Simulation summary

ScTiRh [P-62m] | r2SCAN+SOC | volume: 18 Å³ per atom
LuRu3B2 [P6/mmm] | DFT-HSE06 | volume: 13 Å³ per atom; vs measured: volume 12.88 Å³/atom (diffraction)
NbPt$_5$ [P2/m] | DFT-r2SCAN | volume: 16 Å³ per atom
MgZnTe$_2$ [R3m] | DFT-r2SCAN | volume: 31 Å³ per atom
AlB$_2$N$_3$ [I-4m2], at 3 gigapascals | MACE-MPA-0 (machine-learned potential) | volume: 7 Å³ per atom
Ti3Al [Fmmm] | DFT-HSE06 | volume: 17 Å³ per atom; vs measured: Ti3Al (P63/mmc): volume 16.72 Å³/atom (300 K, diffraction)
MoPt$_2$Co [P4/mmm] | DFT-PBEsol | volume: 14 Å³ per atom
TiAl5 [C2/m] | DFT-PBEsol | volume: 16 Å³ per atom
GeCl$_4$ (germanium(IV) chloride) [C2/c], at 3 gigapascals | rev-vdW-DF2 | volume: 23 Å³ per atom; vs measured: GeCl4 (P21/c) at ambient pressure: volume 29.76 Å³/atom (193 K, diffraction)
NbRuO4 [Cmmm] | CHGNet 0.3.0 (machine-learned potential) | volume: 12 Å³ per atom
ZnTlInSnP4 [I-4] | HSE12s | volume: 24 Å³ per atom
HfTiAg$_2$ [P4mm] | WC | volume: 18 Å³ per atom